Computed values

At the PET-OMat-S (machine-learned potential) level, the copper magnesium sulfide CuMgS<sub>2</sub> [P-4m2] shows a bulk modulus B<sub>0</sub> of 65 GPa. At the GFN1-xTB (tight binding) level, a sheet of NbSe2 (-2.4% biaxial strain in its plane) (remark: without LO-TO splitting) shows a highest phonon wavenumber at q = 0 (without LO–TO splitting) of 284 cm^-1. According to GGA-PBEsol, Ag<sub>2</sub>Pd<sub>7</sub>Sn<sub>3</sub> intermetallic [P3m1] has a density of states within about 0.4 eV of the Fermi energy of 0.406 states/eV per atom. According to MACE-MPA-0 (machine-learned potential), Co2SiO4 [Fd-3m] (-2% uniaxial strain along [001]) has a cell volume per atom of 10 Å^3/atom. Experimentally, unstrained Co2SiO4 (Pnma) has a volume of 10.56 Å³/atom (300 K, diffraction).